Calculated properties

* β-FeB, biaxially strained by +1% in the (001) plane: revPBE DOS within ~0.2 eV of E_F 0.795 states/eV per atom, spin polarisation in the vicinity of the Fermi level -59.99 %, maximum spin magnetic moment on a single atom 1.290 μ_B [observed: unstrained FeB (Pnma): ordered moment = 1.1 μB (for Fe, 4 K, magnetisation)]
* HfZr (P-6m2), at 1.5 GPa: PBEsol DOS within ~0.2 eV of E_F 0.900 states/eV per atom, avg. Fermi velocity v_F 3.045 10⁵ m/s
* CrNi3 (R-3m): r2SCAN DOS within ~0.2 eV of E_F 1.298 states/eV per atom, avg. Fermi velocity v_F 2.816 10⁵ m/s, spin polarisation in the vicinity of the Fermi level -39.16 %, maximum spin magnetic moment on a single atom 0.589 μ_B
* tetragonal ordered Cd₀.₅Hg₀.₅O (No. 123): LDA DOS within ~0.2 eV of E_F 0.169 states/eV per atom, avg. Fermi velocity v_F 3.727 10⁵ m/s
* fcc ScH₂, biaxially strained by +2% in the (001) plane: TPSS DOS within ~0.2 eV of E_F 0.238 states/eV per atom, avg. Fermi velocity v_F 5.632 10⁵ m/s
* Sr2RuSnO6 (P4/mmm), at 5 GPa: AM05 DOS within ~0.2 eV of E_F 0.465 states/eV per atom, maximum spin magnetic moment on a single atom 0.000 μ_B
* trigonal Si2 Sn2 Sr1 (No. 164), same cell size and shape as SrAl₂Si₂: r2SCAN DOS within ~0.2 eV of E_F 0.398 states/eV per atom
* orthorhombic Al4 Mo3 Ti3 (No. 38), +2.25% shear deformation between [001] and [100]: LDA DOS within ~0.2 eV of E_F 0.428 states/eV per atom, strain energy E_s 3.125 meV per atom, stress in shear 2.965 GPa
* orthorhombic Au1 Hg1 Sn8 (No. 21), uniaxial strain ε = +1.6% along [100]: LDA (remark: doubtful) DOS within ~0.2 eV of E_F 0.366 states/eV per atom
* Fe2IrCo (Cmmm): PBEsol DOS within ~0.2 eV of E_F 0.865 states/eV per atom, spin polarisation in the vicinity of the Fermi level -14.33 %, maximum spin magnetic moment on a single atom 2.645 μ_B
* hexagonal ordered NiSe₀.₅S₀.₅ (No. 187), +5.4% shear deformation between [11̄00] and [0001]: LDA (remark: doubtful: the average over energy may be far from the value at the Fermi level itself, and can even change the other way) DOS within ~0.2 eV of E_F 0.590 states/eV per atom
* orthorhombic Al1 Cu1 Ti2 (No. 65), uniaxial strain ε = +2.4% along [100]: r2SCAN DOS within ~0.2 eV of E_F 0.987 states/eV per atom, avg. Fermi velocity v_F 3.013 10⁵ m/s, strain energy E_s 2.776 meV per atom, uniaxial stress (tension positive) 2.369 GPa